First-principles data

Task: estimate the PBEsol result for yttrium diselenide in Immm, orthorhombic.
Answer: volume 23.6 Å³/atom

Task: estimate the PET-OMAD-S (machine-learned potential) result for GaYGe in P2/m, monoclinic (periodic 1/1 multilayer).
Answer: bulk modulus 71 GPa

Q: What does r2SCAN give for PbInPt10 in Pmmm, orthorhombic?
A: The energy of formation is -0.15 eV/atom.

In experiments on IrGe (Pnma), the formation enthalpy is -66.21 kJ/mol, or -0.3431 eV/atom (direct synthesis calorimetry).
Task: estimate the SOGGA result for IrGe in P63/mmc (remark: doubtful: it includes the strain energy of another functional's geometry).
Answer: energy of formation -0.27 eV/atom